BaCu2As2 (space group P-3m1) / r²SCAN / V/N: 22.1 Å3/atom
LiCoGe (space group P4/nmm) / r²SCAN / V/N: 14.6 Å3/atom
chromium trioxide (CrO3) (space group Ama2, No. 40) / r2SCAN+rVV10 / V/N: 13.7 Å3/atom [expt.: volume = 14.71 Å³/atom (diffraction)]
Ag2HgSI2 (space group Cmc21, No. 36) / r2SCAN+D4 / V/N: 31.1 Å3/atom [expt.: volume = 30.60 Å³/atom (diffraction)]
Ni2Cu2Al (space group I4/mmm, No. 139) / r²SCAN / V/N: 11.3 Å3/atom
Ca3AlSb3 (space group Pnma, No. 62) / r2SCAN+rVV10 / V/N: 29.3 Å3/atom
Sr2BiNbO6 (space group P21/c) / r²SCAN / V/N: 14.7 Å3/atom
NbCoSn (space group F-43m) / r²SCAN / V/N: 17.4 Å3/atom [expt.: volume = 17.53 Å³/atom (diffraction)]